Calculated properties

YSF (space group P2_13, #198); r²SCAN; cell volume per atom 18.9 Å^3/atom [observed: YSF (P63/mmc): volume 19.88 Å³/atom (diffraction)]
La2Cu2O5 (space group Pbam, #55); r2SCAN+U; shear modulus 59 GPa; Young's modulus E 154 GPa
Sc2Hf2ZrN5 (space group I4/mmm, #139); r²SCAN; B0 252 GPa
NaCu6Rh9O18 (space group P31m); r²SCAN; cell volume per atom 12.2 Å^3/atom
Sr2InAsO6 (space group P2_1/c, #14); r²SCAN; ρ 6.22 g/cm³; energy relative to competing phases 109 meV/atom; cohesive energy per atom 4.90 eV/atom
Y3OsO7 (space group Cmcm, #63); r²SCAN; ρ 6.61 g/cm³; energy relative to competing phases -22 meV/atom; cohesive energy per atom 6.72 eV/atom
Be4PoTe3 (space group P-43m, #215); r2SCAN+rVV10; shear modulus 41 GPa; Young's modulus E 99 GPa
Y4Sb3O (space group C2/m, #12); r²SCAN; total magnetic moment per atom 0.00 μB per atom
Ni10Pt6SiTe31 (space group P3m1); r²SCAN; shear modulus 22 GPa; Young's modulus E 57 GPa
(10-11)-oriented Li3Ta8Ir8Al3Sn5 surface (space group R3m, #160); r²SCAN (remark: may be polar); surface formation energy 1.98 J m-2
ScVTe2 (space group P-3m1); r2SCAN+rVV10; ΔHf -0.98 eV/atom
(111)-oriented Sc4NiPd3 surface (space group Im-3m, #229), without spin polarization; r²SCAN; surface formation energy 1.50 J m-2
YTh2C6 (space group C2/c, #15); r²SCAN; ΔHf -0.36 eV/atom
TlCu9MgMnSb4S13 (space group C2, #5); HSE; calculated smallest direct band-gap energy Eg,dir 1.83 eV; ρ 4.80 g/cm³; energy relative to competing phases 22 meV/atom
WRu6Si (space group P-6m2), (0001) surface; r²SCAN; surface formation energy 2.34 J m-2
Na3PbNb4O12 (space group Im-3, #204); r²SCAN; ΔHf -2.62 eV/atom